DFT results

When GaIn3Sb2PAs [Pm, monoclinic] is calculated with MACE-MPA-0+D3(BJ) (machine-learned potential), the volume per atom is 29.4 A^3/atom.
When AsPSe3 [C2/m, monoclinic] is calculated with HSE06+D3, the volume per atom is 23.4 A^3/atom.
When Pd3Te2Se2 [Cm, monoclinic] is calculated with r2SCAN+D3(BJ), the volume per atom is 21.1 A^3/atom.
We ran HSE06 on CoNiCu3 [Cm] (remark: doubtful) and found that its volume per atom is 11.8 A^3/atom.
When wurtzite magnesium selenide [P63mc, hexagonal] is calculated with MS1, the volume per atom is 26.6 A^3/atom.
We ran PBEsol on SrRhAs [P63/mmc, hexagonal] and found that its volume per atom is 22.5 A^3/atom.
We ran r2SCAN+rVV10 on RhCo2Pt [I-4m2] and found that its volume per atom is 12.9 A^3/atom.
We ran r2SCAN+D3(BJ) on PtTe2 [C2/m] and found that its volume per atom is 26.9 A^3/atom. When PtTe2 (P-3m1) is measured, the volume is 24.43 Å³/atom (diffraction).
When CaGa2As2O7 [R32] is calculated with HSE06, the volume per atom is 15.4 A^3/atom.
We ran r²SCAN on Rb4I7Cl [Amm2, orthorhombic] and found that its volume per atom is 49.8 A^3/atom.
We ran HSE06 on CaPb2SnTe4 [P2/m] and found that its volume per atom is 33.6 A^3/atom.
We ran r²SCAN on Sc2SbTe [R3m, rhombohedral] and found that its volume per atom is 25.9 A^3/atom.